r2SCAN predicts that a 2D slab of ordered In$_{0.75}$Ga$_{0.25}$Te (remark: doubtful) has an ionization potential of 5.64 eV.
TASK gives Cs2PdHgBr6 [I4/mmm] an E$_{onset}$ (α = 10 μm⁻¹) of 2.738 eV, a reflectance at 589 nm of 12.97 %, a 589 nm refractive index of 2.015, an extinction coefficient at 589 nm of 0.414, a 193 nm refractive index of 1.796 and an extinction coefficient at 193 nm of 0.387.
HSE06 predicts that intermetallic MnFe$_{5}$Al$_{4}$ [#123] has a calculated band gap of 0.00 eV.
r2SCAN predicts that intermetallic TiW$_{2}$Ga$_{3}$ [#65] has a bulk modulus B of 174 GPa.
r2SCAN predicts that WVO$_{4}$ (tungsten vanadium oxide) [#109] has an electronic density of states near the Fermi level (within about 0.4 eV) of 0.357 states/eV per atom.
As measured, InGaZnO4 (R-3m) has a band gap of 3.27 eV (powder, optical gap). TPSSh gives InGaZnO4 [R3m] a calculated band gap of 2.30 eV.
SevenNet-l3i5 (machine-learned potential) gives ordered Ta$_{0.25}$Nb$_{0.75}$N [#11] a Hill shear modulus of 97.92 GPa, a Young's modulus (Voigt–Reuss–Hill average) of 263.1 GPa, a Poisson's ratio (Hill) of 0.343, a longitudinal acoustic velocity (polycrystalline average) of 6.527 km s⁻¹, a transverse sound velocity v$_{t}$ of the polycrystalline aggregate of 3.189 km s⁻¹ and a θ$_{D}$ from the mean sound velocity of 477.8 K.
r2SCAN gives antifluorite dicalcium germanide a ΔH$_{f}$ of -0.72 eV atom⁻¹.
PBEsol predicts that CrV$_{2}$MoN$_{4}$ (chromium vanadium molybdenum nitride) [#164] (P-3m1 ordered phase, 9% dissimilar pairs) has a ΔH$_{f}$ of -1.01 eV atom⁻¹.
HSE06 gives Hf3Pd2Al3 [P-62m] (on the lattice of Hf3Pd2In3) an electronic density of states near the Fermi level (within about 0.2 eV) of 0.448 states/eV per atom.
r2SCAN predicts that K$_{5}$AgO$_{2}$Se [#123] (remark: doubtful) has a m$_{h}$* (harmonic average over directions) of 2.256 mₑ.
HSEsol predicts that Mo$_{5}$Ge$_{3}$ (molybdenum germanide) [#140] ([110] axis strained uniaxially by -1.5%) has an electronic density of states near the Fermi level (within about 0.4 eV) of 0.500 states/eV per atom.
r2SCAN+rVV10 predicts that InB$_{2}$N$_{3}$ [#176] (under an applied pressure of 3 GPa) has a m$_{h}$* (harmonic average over directions) of 1.564 mₑ.
HSE06 gives Cs$_{2}$RbCrF$_{6}$ (cesium rubidium chromium fluoride) [#225] a lattice parameter a of 9.248 angstrom, a density ρ of 4.345 g cm⁻³ and an average nearest-neighbour interatomic distance of 2.272 angstrom.
EAM (force field) gives Pt2Al [Pnma] (-2.4% biaxial strain in the (010) plane) (remark: doubtful: it relaxed to a cell whose proportions differ from the given one's by over 8%) a volume per atom of 14.8 Å^3/atom.
PBEsol gives ZnRhSi$_{2}$ (zinc rhodium silicide) [#129] an electronic density of states near the Fermi level (within about 0.2 eV) of 0.301 states/eV per atom, a Hill shear modulus of 37.01 GPa, a Young's modulus (Voigt–Reuss–Hill average) of 102.2 GPa, an elastic modulus C$_{11}$ of 177.5 GPa, an elastic modulus C$_{12}$ of 135.6 GPa and an elastic modulus C$_{13}$ of 89.78 GPa.
r2SCAN gives intermetallic Mg$_{5}$Sc$_{3}$ [#65] an electronic density of states near the Fermi level (within about 0.2 eV) of 0.788 states/eV per atom, a Hill shear modulus of 29.81 GPa, a Young's modulus (Voigt–Reuss–Hill average) of 74.26 GPa, a Poisson's ratio (Hill) of 0.246, a longitudinal acoustic velocity (polycrystalline average) of 6.185 km s⁻¹ and a transverse sound velocity v$_{t}$ of the polycrystalline aggregate of 3.591 km s⁻¹.
SOGGA gives intermetallic Hf$_{2}$Au$_{4}$Cd$_{3}$ [#164] a ΔH$_{f}$ of -0.33 eV atom⁻¹.
PET-MAD-S 1.6 (machine-learned potential) gives intermetallic ScCuPb [#189] ((10-10) plane strained biaxially by +1.6%, remaining dimensions unchanged) a ΔE vs. the undeformed cell of 6.292 meV/atom and a mean biaxial stress (tension positive) of 3.086 GPa.
mBEEF predicts that K$_{2}$PbSnGeSe$_{4}$ [#8] has a calculated E$_{g}$ (direct) of 1.336 eV.
OFR2 gives Pb$_{3}$In$_{2}$Zn$_{2}$P$_{4}$ (lead indium zinc phosphide) [#164] (remark: doubtful: it includes the strain energy of another functional's geometry) a ΔH$_{f}$ of -0.11 eV atom⁻¹.
LDA predicts that Mn$_{5}$MoSi$_{2}$ (manganese molybdenum silicide) [#115] has a magnetic moment per atom of 0.00 Bohr magnetons per atom.
r2SCAN predicts that Hf$_{2}$TaPtSi$_{4}$ (hafnium tantalum platinum silicide) [#25] has a volume per atom of 16.2 Å^3/atom.
r2SCAN predicts that LaNa$_{2}$BiS$_{4}$ (lanthanum sodium bismuth sulfide) [#10] (in the unit cell of LaAg$_{2}$BiS$_{4}$) has an average nearest-neighbour interatomic distance of 2.822 angstrom and a mean bond length between the Na site and its 6 nearest neighbours of 2.847 angstrom.